| Crystal | Symmetry | System | measured | Theory | Average volume per atom [Å³ per atom] |
|---|---|---|---|---|---|
| ordered NaBr0.5Cl0.5 | #123 | - | - | r2SCAN meta-GGA | 24.1 |
| B2 Ir2 La1 N2 Y1 | #99 | - | - | DFT-LDA | 13.2 |
| ordered Ga0.875Al0.125S | #156 | +0.5% uniaxial strain along [11-20] | - | r2SCAN+D3(BJ) | 21.6 |
| Ba2 Cu1 Ge6 Ir1 | #38 | - | - | DFT (PBEsol) | 20.7 |
| h-boron nitride | #194 | +1.2% uniaxial strain along [1-100] | unstrained BN (P63/mmc): volume 9.04 Å³/atom (diffraction) | rev-vdW-DF2 | 9.0 |
| Co2 La1 Ru1 | #12 | - | - | SevenNet-0 (machine-learned potential) | 18.4 |
| In1 Rh2 Ti1 | #123 | - | - | HSE06 hybrid DFT | 15.5 |
| Nb5 V2 | #166 | - | - | BEEF-vdW | 16.9 |